Simulation summary

intermetallic LaTiPt2Al (I-4m2, no. 119); SCAN; electronic density of states near the Fermi level (within about 0.2 eV) 0.981 states/eV per atom
intermetallic MgScPdSn (F-43m, no. 216); r²SCAN+rVV10; E_form -0.63 eV/atom
lanthanum yttrium oxide (La3YO8) (Cm, no. 8); hybrid DFT (HSE06); calculated minimum vertical band gap 5.463 eV
gallium aluminum bismuth antimonide (Ga3Al2Bi3Sb2) (C2, no. 5); DFT (r2SCAN); mean separation ⟨d⟩ between aluminum and its 4 closest neighbors 2.732 Å
intermetallic Au2PdSn (I-4m2, no. 119); MACE-MPA-0 (machine-learned potential); lowest optical phonon frequency at Γ (imaginary shown as negative) 60.41 cm^-1
intermetallic HfTiMoNi (P4mm, no. 99); DFT-PBEsol (remark: doubtful); mean carrier speed at the Fermi energy 3.138 10⁵ m/s
In3GaNSb3 (Pm); DFT-PBEsol; electronic density of states near the Fermi level (within about 0.2 eV) 0.280 states/eV per atom
Sr3GeO (Imma), on the lattice of Ba3GeO; MACE-MPA-0 (machine-learned potential) (remark: without LO-TO splitting); maximum zone-center phonon frequency (no LO-TO splitting) 191 cm^-1
Al3B2As5 (R3m, no. 160), under biaxial strain of -1.2% in the (10-10) plane; DFT (r2SCAN); calculated minimum vertical band gap 0.675 eV
indium sesquioxide (C2/m, no. 12), +3% strain along [100], no Poisson relaxation; PBE0; calculated minimum vertical band gap 2.807 eV; strain energy 6.005 meV per atom; uniaxial stress (+ tensile, − compressive) 2.972 GPa [expt.: unstrained In2O3 (Ia-3): optical gap = 3.7 eV (roughly, the onset of strong absorption, above a weak onset, at an unstated temperature)]
RbNa2H2F (I4/mmm, no. 139); DFT-PBEsol; E_form -0.96 eV/atom
strontium chromium fluoride (SrCrF6) (R-3, no. 148); r²SCAN+rVV10; largest on-site spin moment 1.720 μ_B